We ran DFT-PBEsol on β-Si3N4 [P63/m] (at 6 GPa) and found that its volume per atom is 10.3 Å^3/atom. Experimentally, Si3N4 (P63/m) at ambient pressure has a volume of 10.39 Å³/atom (200 K, diffraction).

When Al2InScN4 [P3m1, trigonal] (at 1.5 GPa) is calculated with GW (G0W0@PBE), the theoretical lowest direct band-gap energy E_dir is 2.576 eV.

We ran r2SCAN0 on TaVO4 [P-4m2, tetragonal] and found that its maximum local spin moment is 1.896 Bohr magnetons.

We ran DFT-r2SCAN on BiLa2FeO6 [R-3, rhombohedral] (-0.8% uniaxial strain along [1-100]) and found that its lattice parameter a is 5.975 Å, its c-axis length is 13.94 Å, its mass per unit volume is 7.337 g/cc, its avg. NN distance rNN is 2.128 Å, its shortest center-to-vertex distance in the O coordination polyhedron is 2.026 Å and its distance from oxygen to the furthest atom in its first coordination sphere is 2.046 Å.

We ran DFT-PBE on Co2GaAl2 [P3m1] and found that its volume per atom is 13.7 Å^3/atom.

We ran MACE-MPA-0 (machine-learned potential) on HfTi2CN2 [P3m1, trigonal] and found that its C44 is 185.3 GPa, its ν_VRH is 0.238, its aggregate compressional wave velocity VP is 7.846 km/s, its S-wave velocity of the polycrystalline material is 4.603 km/s and its θD from the mean sound velocity is 692.5 K.

When wurtzite CdTe is calculated with SevenNet-l3i5 (machine-learned potential), the C44 is 10.11 GPa, the ν_VRH is 0.361, the aggregate compressional wave velocity VP is 3.074 km/s, the S-wave velocity of the polycrystalline material is 1.434 km/s and the θD from the mean sound velocity is 145.1 K. In the lab, CdTe (F-43m) shows a longitudinal speed of sound of 3.08 km/s and a Debye temperature of 160 K (calorimetric, limit T to 0 K). In the lab, CdTe (zincblende, F-43m) shows a Poisson's ratio of 0.41 and a transverse speed of sound of 1.7 km/s (300 K).

We ran DFT-PBEsol on Cd3Mn3O8 [C2/m, monoclinic] (+1.5% uniaxial strain along [010], other dimensions held) and found that its avg. NN distance rNN is 1.996 Å, its shortest center-to-vertex distance in the O coordination polyhedron is 1.914 Å and its distance from oxygen to the furthest atom in its first coordination sphere is 2.282 Å.

When Ga2InN3 [I-4m2, tetragonal] (-1% uniaxial strain along [001]) is calculated with GW (G0W0@PBE), the theoretical band-gap energy is 1.49 eV.

We ran DFT-PBE on Ni3Pd [Cmmm, orthorhombic] and found that its total magnetic moment per atom is 0.60 Bohr magnetons per atom. When Ni0.75Pd0.25 (alloy, Fm-3m) is measured, the saturation moment per atom is 0.59 μB.

We ran WC on Li7NaO4 [P-43m, cubic] and found that its theoretical band-gap energy is 4.33 eV.

We ran LAK on TiTa3Si8 [C222, orthorhombic] (-1.2% uniaxial strain along [010]) and found that its volume per atom is 14.5 Å^3/atom.